formula; symmetry; method; remark; V/N [Å3/atom]; expt.
CsTmCdTe3; #63; SCAN; -; 37; volume = 36.54 Å³/atom (293 K, diffraction)
CuFeS2; #122; revPBE; -; 19; volume = 18.22 Å³/atom (diffraction)
Cr5B3; #140; HSE06+D3; -; 9; volume = 9.91 Å³/atom (diffraction)
Cs2ZnGe3Se8; P212121; BLYP; it relaxed far from the starting structure; 39; volume = 30.14 Å³/atom (293 K, diffraction)
Li2WO3(TeO3); P21/c; r²SCAN+D3; -; 12; volume = 12.21 Å³/atom (293 K, diffraction)
MoPt2-type VPt2; -; r²SCAN+rVV10; -; 14; volume = 14.39 Å³/atom (diffraction)
Cs2CO3; P21/c; BEEF-vdW; -; 23; volume = 21.21 Å³/atom (diffraction)
zinc-blende InAs; F-43m; vdW-DF2; -; 32; volume = 27.79 Å³/atom (diffraction)
CeRh3; #221; r²SCAN; -; 16; volume = 16.28 Å³/atom (diffraction)
defect chalcopyrite ZnGa2Se4; I-4; r²SCAN+D3; -; 24; -
zircon LuVO4; -; GGA-PBE; -; 13; volume = 12.80 Å³/atom (298 K, diffraction)
YAu3; #59; r²SCANh; -; 20; -
Li2PbGeS4; #121; AM05; -; 21; -
NbPt3; P21/m; PET-OMat (a learned potential that was trained on PBE), at its own relaxed structure and not DFT's; -; 16; volume = 15.35 Å³/atom (diffraction)
Bi12TiO20; #197; HSE06; -; 16; volume = 16.09 Å³/atom (293 K, diffraction)
B2 FeAl; -; LDA; -; 11; volume = 12.32 Å³/atom (diffraction)